formula  space group  case  theory  result  expt.
Sr2ZrTiO6  I4/m  at 4 GPa  GGA-PBE  cell length a 5.631 angstrom; cell length c 8.103 angstrom; mass density 5.304 g cm⁻³; average nearest-neighbor distance 2.107 angstrom; minimum first-shell distance around O 1.968 angstrom; maximum first-shell O–neighbour separation r_max 2.078 angstrom  -
gallium phosphide (GaP)  Pa-3, No. 205  -  GGA-PBEsol  cell length a 6.647 angstrom; mass density 4.556 g cm⁻³; average nearest-neighbor distance 2.324 angstrom; shortest distance between gallium and a neighbouring atom 2.324 angstrom  GaP (cubic -43m, F-43m): density 4130 kg/m³
β-sodium thioantimonate  -  -  GGA-PBEsol  cell length a 7.101 angstrom; mass density 2.958 g cm⁻³; average nearest-neighbor distance 2.566 angstrom; minimum first-shell distance around Na 2.915 angstrom; maximum first-shell Na–neighbour separation r_max 2.915 angstrom  a = 7.191 Å (cubic)
W2O3S3  Cmm2  -  GGA-PBEsol  cell length a 7.105 angstrom; b lattice parameter 8.878 angstrom; cell length c 6.113 angstrom; mass density 4.409 g cm⁻³; average nearest-neighbor distance 1.973 angstrom  -
ordered Ga0.5Al1.5O3  Cm, No. 8  +2% uniaxial strain along [100]  GGA-PBE  cell length a 12.34 angstrom; b lattice parameter 2.968 angstrom; cell length c 5.690 angstrom; mass density 4.047 g cm⁻³; average nearest-neighbor distance 1.812 angstrom; minimum first-shell distance around O 1.774 angstrom  -
Er12Fe2In3  I4/mmm, No. 139  -  GGA-PBE  cell length a 9.586 angstrom; cell length c 9.820 angstrom  -
Si2N2O  Cmc21  -1.2% biaxial strain in the (010) plane  GGA-PBEsol  cell length a 8.824 angstrom; b lattice parameter 5.551 angstrom; cell length c 4.809 angstrom; mass density 2.825 g cm⁻³; average nearest-neighbor distance 1.664 angstrom; minimum first-shell distance around O 1.628 angstrom  Si2N2O (Cmc21): a = 8.871, b = 5.491, c = 4.85 Å (diffraction, on the paper's own axes); unstrained Si2N2O (orthorhombic, Cmc21): density 2.81 g/cm³ (theoretical density)
GaIn5Sb6  C2/m, No. 12  -  r²SCAN  cell length a 13.33 angstrom; b lattice parameter 6.072 angstrom; cell length c 8.622 angstrom; mass density 6.915 g cm⁻³; average nearest-neighbor distance 2.962 angstrom; lattice angle β of the conventional cell 108.9 deg  -
ordered Hg0.5Zn0.5Se0.5Te0.25S0.25  P3m1, No. 156  -  GGA-PBEsol  cell length a 4.160 angstrom; cell length c 13.84 angstrom; mass density 6.803 g cm⁻³; average nearest-neighbor distance 2.492 angstrom  -
Co3RuSi8  Cmmm, No. 65  -  GGA-PBEsol  cell length a 7.604 angstrom; b lattice parameter 10.99 angstrom; cell length c 3.779 angstrom; mass density 5.287 g cm⁻³; average nearest-neighbor distance 2.311 angstrom  -
ordered Cd0.5Zn0.5PtF6  P-1, No. 2  -1.5% biaxial strain in the (001) plane  GGA-PBE  cell length a 5.124 angstrom; b lattice parameter 5.509 angstrom; cell length c 9.323 angstrom; mass density 5.915 g cm⁻³; average nearest-neighbor distance 1.988 angstrom; minimum first-shell distance around Cd 2.250 angstrom  -
Au2CoNiSn4  P2/m, No. 10  +2% biaxial strain in the (100) plane  r²SCAN  cell length a 5.225 angstrom; b lattice parameter 4.204 angstrom; cell length c 7.261 angstrom; mass density 10.27 g cm⁻³; average nearest-neighbor distance 2.625 angstrom; minimum first-shell distance around Au 2.613 angstrom  -